First-principles data

| crystal | space group | case | measured | functional | remark | ionization potential [eV] |
|---|---|---|---|---|---|---|
| cotunnite-type calcium hydride | Pnma, no. 62 | (010) slab, 3.5 Å slab | - | RPBE | - | 5.03 |
| MgLiBi | F-43m, no. 216 | (110) slab, 6.9 Å slab | - | r2SCAN | - | 3.29 |
| Ga2AlAsSb2 | P3m1, no. 156 | (11-20) slab, 4.2 Å slab | - | PBEsol | - | 5.10 |
| β-tin(IV) nitride | - | (0001) slab, 3.4 Å slab | Sn3N4 (Fd-3m): ionisation energy = 5.9 eV (film) | PBEsol | doubtful: the cells may differ in a second way, such as a distortion that only some of them made, so their differences needn't come from the stated change | 6.14 |
| indium monosulfide | - | free-standing 2D crystal | - | PBE | - | 6.51 |
| gallium antimonide | - | (110) slab, 11.0 Å slab | ionisation energy = 4.76 eV (single crystal, (110) face, photoelectric threshold) | PBEsol | - | 4.44 |
| SnSi2Ge3 | P3m1, no. 156 | (11-20) slab, 6.1 Å thick hydrogen-passivated film | - | PBE | - | 4.75 |
| monoclinic zirconium oxide | - | (001) slab, 5.3 Å slab | - | rSCAN | - | 7.43 |
| Y2Sc3N5 | I4/mmm, no. 139 | (110) slab, 7.0 Å slab | - | r2SCAN | - | 3.31 |
| PbSnBr6 | R3, no. 146 | free-standing 2D crystal, 2-layer | - | PBE+D3(BJ) | doubtful | 6.96 |
| indium(III) phosphide | - | (110)-oriented slab, ~13 Å thick, outermost P replaced by As | - | PBE | - | 4.95 |
| aluminum thiophosphate | I-4, no. 82 | (100) slab, 5.5 Å slab | - | LDA | - | 6.28 |